{"compound": "Hf4TiN5", "space_group": "I4/mmm", "method": "r²SCAN", "N(E) within ~0.2 eV of EF [states/eV per atom]": 0.332}
{"compound": "2H delafossite CuGaO2", "system": "-0.5% biaxial strain in the (0001) plane", "method": "GGA-PBE", "lattice parameter a [Å]": 3.007, "length of lattice vector c [Å]": 11.59, "density ρ [g/cc]": 6.049, "average nearest-neighbour interatomic distance [Å]": 1.909, "shortest Cu–X distance (X in the first shell) [Å]": 1.873, "longest Cu–X distance (X = first-shell neighbor) [Å]": 1.873, "experiment": "unstrained CuGaO2 (R-3m): density = 6.034 g/cm³ (X-ray)"}
{"compound": "Ga5As4Sb", "space_group": "Cm", "system": "+4.5% uniaxial strain along [010]", "method": "GGA-PBEsol", "atomic volume [Å³/atom]": 24.6}
{"compound": "Zr2TiPdSi4", "space_group": "Pm", "method": "r²SCAN", "N(E) within ~0.2 eV of EF [states/eV per atom]": 0.535}
{"compound": "HfZr3Se8", "space_group": "P-43m", "method": "MACE-MPA-0 (machine-learned potential)", "atomic volume [Å³/atom]": 24.3}
{"compound": "InGaN2", "space_group": "P3m1", "system": "+1.5% biaxial strain in the (0001) plane, other dimensions held", "method": "DFT-LDA", "remark": "without LO-TO splitting", "ω_max(Γ) [1/cm]": 642}
{"compound": "mitrofanovite Pt3Te4", "system": "+1% biaxial strain in the (0001) plane", "method": "DFT-LDA", "N(E) within ~0.2 eV of EF [states/eV per atom]": 0.334}
{"compound": "Pd2NiPtGe4", "space_group": "Pm", "system": "-1.6% biaxial strain in the (001) plane", "method": "GGA-PBEsol", "N(E) within ~0.2 eV of EF [states/eV per atom]": 0.337, "strain-induced change in total energy [meV/atom]": 5.239, "average in-plane normal stress (+ tensile, − compressive) [GPa]": -3.363}
{"compound": "Ge3Si8C", "space_group": "Cm", "method": "PET-OMAD-S (machine-learned potential)", "incompressibility [GPa]": 83}
{"compound": "ZrWO5", "space_group": "I4mm", "method": "DFT-LDA", "remark": "doubtful", "electron effective mass m* [m0]": 0.40}
{"compound": "ZnCdGa4O8", "space_group": "F-43m", "method": "MACE-MPA-0 (machine-learned potential)", "polycrystalline shear modulus in the Voigt-Reuss-Hill approximation [GPa]": 60.18, "Young's modulus (Voigt–Reuss–Hill average) [GPa]": 160.2, "elastic stiffness coefficient c11 [GPa]": 203.8, "elastic stiffness coefficient c12 [GPa]": 135.1, "elastic stiffness coefficient c44 [GPa]": 87.61, "Poisson's ratio (Voigt–Reuss–Hill average)": 0.331}
{"compound": "Ba2NaOsO6", "space_group": "Fm-3m", "method": "GGA-PBEsol", "remark": "doubtful", "atomic volume [Å³/atom]": 13.9, "experiment": "volume = 14.23 Å³/atom (diffraction)"}
{"compound": "TaNb2P3", "space_group": "Immm", "method": "optB88-vdW", "N(E) within ~0.2 eV of EF [states/eV per atom]": 0.695}
{"compound": "CaLi2", "space_group": "I4/mmm", "method": "MS2", "formation energy per atom [eV/atom]": 0.01, "experiment": "CaLi2 (P63/mmc): formation enthalpy = -8.1 kJ/mol (by solution calorimetry)"}
{"compound": "Ca2AuScO4", "space_group": "P4/mmm", "method": "MACE-MPA-0 (machine-learned potential)", "remark": "without LO-TO splitting", "ω_max(Γ) [1/cm]": 587}
{"compound": "InAlO3", "space_group": "R32", "method": "GGA-PBEsol", "calculated lowest direct band-gap energy E_dir [eV]": 2.825}